Simulation summary

As measured, InN (P63mc) has a volume of 15.39 Å³/atom (diffraction). Within PET-OMat-S (machine-learned potential), cubic indium nitride (No. 216) is found to have a volume of 16.1 Å³ per atom.
Within PET-OMat-S (machine-learned potential), Pt3Al (Pm-3m) (-1.5% uniaxial strain along [110]) is found to have a volume of 15.0 Å³ per atom.